First-principles data

crystal, space group, case, functional, result, measured
La₄CoIn, "C2/m, No. 12", -, DFT (LDA), calculated energy gap 0.0 eV, -
YSc₃O₆, "P2₁/m, No. 11", "temperature: 300, carriers: electrons, doping: 19", r²SCAN's bands with HSE06's correction to the gap (with spin-orbit coupling), calculated band gap in the presence of spin-orbit coupling 4.27 eV, -
Ag₄SnSe₅, "P1, No. 1", -, r²SCANh, calculated energy gap 1.4 eV, -
CdSnO3, Pnma, "gap: HSE06, wavelength: 589, thickness: 500", "an independent-particle absorption spectrum (r²SCAN, shifted to HSE06's gap)", calculated optical absorption edge minus bandgap 0.72 eV; refractive index at 589 nm 2.10; birefringence at 589 nm 0.005, -
Sc₂Ti₂O₇, "C2/m, No. 12", start: r²SCAN, G₀W₀@r²SCAN, minimum over k of E_c(k) − E_v(k) in r2SCAN-based G0W0 6.08 eV; lowest direct bandgap relative to the fundamental bandgap (one-shot GW from r2SCAN) 0.11 eV, -
MgPt₃, "Pm3̄m, No. 221", -, DFT (PBEsol), D_calc 16.93 g/cm³; energy above the lowest-energy combination of other phases -45 meV per atom; N(E_F) 0.92 per eV per atom, -
Ni15ZnSi24, P3m1, -, DFT (r2SCAN), bulk modulus K 164 GPa, -
CaGdAl4, F-43m, -, DFT (r2SCAN), total magnetic moment per atom 0.0 Bohr magnetons per atom, -
In6WO12, R-3, -, G₀W₀@r²SCAN (with r²SCAN's spin-orbit coupling added), calculated lowest direct energy gap at the G0W0 level including spin–orbit interaction 3.92 eV; calculated minimum direct gap minus fundamental gap from G0W0 with spin-orbit coupling 0.16 eV, -
Co3B, Pnma, -, DFT (r2SCAN), volume per atom 9 A^3/atom, volume 9.54 Å³/atom (diffraction)
AgInGeS4, I-4, -, r²SCAN+rVV10, equilibrium crystal shape (ECS) elongation 1.08; flatness of the crystal's equilibrium form 1; area fraction of the dominant facet family in the Wulff shape 47 %; Wulff-averaged surface energy 0.64 J/m²; 5 nm particle formation energy -0.385 eV/atom; sphericity of the Wulff shape 0.94, -
Ag₂InAlO₄, "P3̄m1, No. 164", -, r²SCANh, calculated E_g^dir 2.85 eV; calculated band gap in the presence of spin-orbit coupling 1.92 eV; D_calc 6.87 g/cm³; energy above the lowest-energy combination of other phases 98 meV per atom, -